Calculated properties

According to revPBE, MoAs (I4_1md) (ε_biax = +1% in the (001) plane) has a theoretical band gap of 0.00 eV.
According to PET-OMAD-S (machine-learned potential), simple cubic Bi (Pm-3m) has an average volume per atom of 33.3 Å^3/atom. Experimentally, Bi (R-3m) has a volume of 35.39 Å³/atom (diffraction).
According to PBE, NiRu (P4/mmm) has a formation energy of 0.15 eV atom⁻¹.
According to HSE06, diamond-cubic Ge has a theoretical band gap of 0.35 eV.